Y2Rh3Sn5 (Cmc21): calculated and measured properties

Volume. Experiment gives 20.57 Å³/atom (diffraction). Calculations give 21.01 Å³/atom with r²SCAN, 20.52 Å³/atom with GGA-PBEsol, 21.42 Å³/atom with GGA-PBE and 20.76 Å³/atom with r2SCAN+rVV10.

Band gap. Measurements give 0 eV (metallic, no gap). Calculations give 0.00 eV with GGA-PBEsol, 0.00 eV with GGA-PBE, 0.00 eV with r2SCAN+rVV10 and 0.00 eV with r²SCAN.

Resistivity at 300 K. Measurements give 48 μΩ cm (polycrystal, 290 K, cast sample). Calculations give 41.53 μΩ cm with r²SCAN and 41.85 μΩ cm with GGA-PBEsol.